Ni3P (I-4) | revTPSS | lattice constant a 8.816 Å | lattice constant c 4.314 Å [expt.: a = 8.957 Å (Ni3P type, 298 K, powder XRD)]
MgCr₂O₄ (magnesium chromite) (Fd-3m) | r2SCAN0 | lattice constant a 8.294 Å [expt.: a = 8.333 Å (picrochromite, spinel, 299 K, X-ray diffraction)]
NaLiHSiB3O8 (P21/c) | optB86b-vdW | lattice constant a 6.746 Å | lattice constant b 13.864 Å | lattice constant c 7.670 Å | cell angle β 124.04 degrees
pyrite-type silicon diarsenide (Pa-3) | revTPSS | lattice constant a 6.010 Å [expt.: a = 6.023 Å (diffraction)]